{"compound": "BiNOF6", "space_group": "P1", "system": "spin polarization neglected", "method": "r2SCAN+rVV10", "formation energy from the elements [eV atom⁻¹]": -1.58}
{"compound": "InHg", "space_group": "Pm-3m", "method": "DFT (PBEsol)", "magnetization M [Bohr magnetons per atom]": 0.00}
{"compound": "Sr3Fe2O5Cl2", "space_group": "I4/mmm", "method": "r2SCAN+U", "site magnetic moment (max.) [μB]": 3.76, "μ0M [T]": 0.00, "energy of the lowest non-ferromagnetic order relative to the ferromagnetic state [meV per magnetic atom]": -299, "lab value": "ordered moment 4.4 μB (for Fe, at a low temperature, by neutron diffraction, on a powder)"}
{"compound": "B6TeO12", "space_group": "R-3", "system": "(02-21) surface plane", "method": "r2SCAN meta-GGA", "surface formation energy [J/m^2]": 0.33}
{"compound": "CdMg2As2", "space_group": "I4_1/acd", "system": "(110) surface plane", "method": "r2SCAN meta-GGA", "surface formation energy [J/m^2]": 0.64}
{"compound": "Nb9PS8", "space_group": "P-6m2", "system": "spin-orbit: if heavy", "method": "r2SCAN meta-GGA", "minimum over directions of the phonon-limited resistivity ρ at room temperature (r2SCAN, with SOC correction if any) [μΩ cm]": 17.20, "ratio of worst-direction to best-direction resistivity in r2SCAN, after any SOC correction": 1.47, "electrical resistivity due to phonon scattering at 77 K in the Ziman approximation, using r2SCAN with any correction for spin-orbit interaction [μΩ cm]": 2.31, "temperature coefficient of the phonon-limited resistivity at room temperature (r2SCAN, with any spin-orbit correction) [% per K]": 0.395, "electron mean free time in the Drude model at room temperature [fs]": 8.3, "intraband plasma energy at the r2SCAN level [eV]": 5.19}
{"compound": "Th4Ga3Pd11La2O10", "space_group": "Cmce", "method": "r2SCAN meta-GGA", "atomic volume [Å³ per atom]": 15.8}
{"compound": "Mg3Pb2Ca2Tl2Ge4S16", "space_group": "I-42d", "method": "HSE06 hybrid DFT", "theoretical direct band gap [eV]": 3.22, "mass density [g/cm³]": 4.21, "energy relative to competing phases [meV/atom]": 36}
{"compound": "GeS", "space_group": "P2_1/m", "method": "r2SCAN+rVV10", "magnetization M [Bohr magnetons per atom]": 0.00}
{"compound": "Ti8Hg6PbSrO24", "space_group": "R3", "method": "r2SCAN meta-GGA", "electronic contribution to the dielectric constant from r2SCAN": 6.21}
{"compound": "CuNiCsP2", "space_group": "P4/nmm", "method": "r2SCAN meta-GGA", "plasma frequency along the a axis [eV]": 5.32, "b-axis plasma energy ħω_p [eV]": 5.32, "ωp (E ∥ c) [eV]": 0.38, "intermediate-to-minimum plasma frequency ratio": 14.1}
{"compound": "Pt3RhW2", "space_group": "C2", "method": "r2SCAN meta-GGA", "G [GPa]": 156, "Young's modulus (Y) [GPa]": 401}
{"compound": "Ga2AlO4", "space_group": "Imma", "method": "r2SCAN meta-GGA", "atomic volume [Å³ per atom]": 10.3}
{"compound": "NbAlBe2O6", "space_group": "R-3", "method": "r2SCAN meta-GGA", "formation energy from the elements [eV atom⁻¹]": -2.91}
{"compound": "K3O", "space_group": "P6_3/mcm", "system": "spin-orbit: if heavy", "method": "r2SCAN meta-GGA", "minimum over directions of the phonon-limited resistivity ρ at room temperature (r2SCAN, with SOC correction if any) [μΩ cm]": 20.57, "ratio of worst-direction to best-direction resistivity in r2SCAN, after any SOC correction": 2.37, "electrical resistivity due to phonon scattering at 77 K in the Ziman approximation, using r2SCAN with any correction for spin-orbit interaction [μΩ cm]": 5.76, "temperature coefficient of the phonon-limited resistivity at room temperature (r2SCAN, with any spin-orbit correction) [% per K]": 0.362, "electron Drude lifetime τD at room temperature from r2SCAN, with spin–orbit correction if any [fs]": 34.0, "r2SCAN plasma energy including any spin-orbit correction [eV]": 2.07}
{"compound": "WTi3C4", "space_group": "P6_3/mmc", "method": "r2SCAN meta-GGA", "magnetization M [Bohr magnetons per atom]": 0.00}
{"compound": "Ga5PtEr", "space_group": "P4/mmm", "method": "OFR2", "remark": "4f moments left out", "magnetization M [Bohr magnetons per atom]": 0.00}
{"compound": "Sn4P3H", "space_group": "R-3m", "method": "r2SCAN+rVV10", "atomic volume [Å³ per atom]": 20.0}
{"compound": "Na2SbBr5", "space_group": "C2", "method": "r2SCAN+rVV10", "theoretical direct band gap [eV]": 1.66}
{"compound": "L10 HgPt", "system": "(101) surface plane", "method": "DFT (PBEsol)", "surface formation energy [J/m^2]": 1.00}
{"compound": "La2YMg2", "space_group": "I4/mmm", "system": "(105) surface", "method": "DFT (PBEsol)", "WF [eV]": 3.42}
{"compound": "Nb4BeLi2O8", "space_group": "R-3m", "method": "r2SCAN meta-GGA", "G [GPa]": 113, "Young's modulus (Y) [GPa]": 279}
{"compound": "RhLa6O12", "space_group": "R-3", "system": "(10-10) surface plane", "method": "r2SCAN meta-GGA", "surface formation energy [J/m^2]": 0.89}
{"compound": "Y5Ge6", "space_group": "Cmmm", "system": "(131) surface plane", "method": "r2SCAN meta-GGA", "WF [eV]": 3.80}
{"compound": "Ti3P2Se", "space_group": "P63/mmc", "method": "r2SCAN meta-GGA", "formation energy from the elements [eV atom⁻¹]": -1.26}
{"compound": "Nb2NiSe6", "space_group": "P-3m1", "system": "(0001) surface", "method": "r2SCAN+rVV10", "surface formation energy [J/m^2]": 0.20}
{"compound": "Bi6PbO12", "space_group": "P-1", "method": "Boltzmann equation in r2SCAN", "wave-like tunneling fraction of the lattice thermal conductivity at room temperature from the Boltzmann transport equation with r2SCAN [%]": 46.59, "max-to-min anisotropy ratio of the phonon thermal conductivity at room temperature from r²SCAN BTE calculations": 1.29, "minimum over directions of the lattice thermal conductivity κl at room temperature from r2SCAN Boltzmann transport [W/m·K]": 0.95, "average phonon linewidth-to-frequency ratio at room temperature from the Boltzmann transport equation with r2SCAN [%]": 5.43, "Tr(κL)/3 (r2SCAN, T = 300 K) [W/m·K]": 1.05}
{"compound": "ReWCaKO8", "space_group": "P2/c", "method": "Slack's formula on r2SCAN's elastic constants", "lattice thermal conductivity estimated with the Slack equation at room temperature [W/m·K]": 1.0}
{"compound": "ordered LiCd0.5Zn0.5Ga3As4", "space_group": "Pmm2", "method": "r2SCAN+rVV10", "bulk modulus K [GPa]": 69}
{"compound": "BaGe2Se5", "space_group": "Fd-3m", "method": "r2SCAN+rVV10", "formation energy from the elements [eV atom⁻¹]": -0.86}
{"compound": "TiK2OS2", "space_group": "P2_1/c", "method": "r2SCAN+rVV10", "atomic volume [Å³ per atom]": 25.2}
{"compound": "GaFe3Te2", "space_group": "P6_3/mmc", "method": "DFT (PBEsol)", "remark": "the magnetic order is undecided", "magnetization M [Bohr magnetons per atom]": 0.95, "lab value": "saturation moment per atom 0.8039 μB (hexagonal layered, 2 K, SQUID magnetometry)"}